Calculated properties

At the GGA-PBE level, Ga3AlN4 (space group P3m1) shows a volume of 11.5 Å³/atom.

According to GGA-PBEsol, VTiSi$_{2}$ (space group P2$_{1}$/m, no. 11) (remark: doubtful: it includes the strain energy of another functional's geometry) has an energy of formation of -0.64 eV/atom.

According to GLLB-SC, AlBN$_{2}$ (space group P3m1, no. 156) (+1.5% biaxial strain in the (0001) plane) has a calculated band gap of 6.35 eV.

At the PET-OMat-S (machine-learned potential) level, TiTaAl$_{6}$ (space group C2/m, no. 12) (remark: without LO-TO splitting) shows a top optical phonon of 342 cm-1.

According to PW91, ordered NbGe$_{0.5}$Sn$_{0.5}$ (space group P$\bar{6}$m2, no. 187) has a density of states within about 0.2 eV of the Fermi level of 0.664 states/eV per atom and a mean Fermi velocity of 3.363 10⁵ m/s.

At the GGA-PBE level, orthorhombic CaCl2 (space group Pnnm) shows a volume of 29.1 Å³/atom. In the lab, it shows a volume of 28.09 Å³/atom (diffraction).

According to GGA-PBE, NiAl$_{7}$ (space group Cmmm, no. 65) (-3% uniaxial strain along [100], other dimensions held) has a mean distance to the nearest neighbour of 2.601 Å, a shortest distance from Al to its first shell of neighbours of 2.545 Å and a longest distance from Al to its first shell of neighbours of 3.115 Å.

According to PET-OMat-S (machine-learned potential), InBN2 (space group P3m1) has a volume of 10.7 Å³/atom.